Calculated properties

[HSE06+D3(BJ)] beta-As2Te3, -3% [0001] uniaxial strain (remark: doubtful: the gap is so narrow that the bands may be crossed or inverted): computed smallest direct gap = 0.124 eV [measured: unstrained As2Te3 (monoclinic, C2/m): band gap 1.0 eV (0 K)]
[hybrid DFT (HSE06)] CaGaH5 (space group P21), +1% isotropic strain within the (001) plane: computed smallest direct gap = 4.095 eV, energy relative to the unstrained cell = 0.520 meV/atom, mean in-plane stress, positive in tension = 0.757 GPa
[BLYP+D4+SOC] FrLi3S2 (space group P-3m1): computed smallest direct gap = 2.860 eV
[WC] LiO (space group P-6m2), under 4 GPa: computed smallest direct gap = 2.330 eV [measured: LiO (P63/mmc) at ambient pressure: optical gap 3.0 eV (powder, 295 K, UV/Vis diffuse reflectance)]
[hybrid DFT (HSE06)] 4H-ZnS, under 5 GPa: computed smallest direct gap = 3.567 eV [measured: ZnS (4H, P63mc) at ambient pressure: band gap 3.85 eV]
[hybrid DFT (HSE06)] Sc2S3 (space group C2/m), -1.5% [010] uniaxial strain: computed smallest direct gap = 2.259 eV [measured: unstrained Sc2S3 (Fddd): band gap 2.8 eV]
[hybrid DFT (HSE06)] BeSnP2 (space group I-42d): computed smallest direct gap = 1.778 eV
[rev-vdW-DF2] RbKAuAs (space group P21/m), at the lattice parameters of RbKAgAs: computed smallest direct gap = 1.016 eV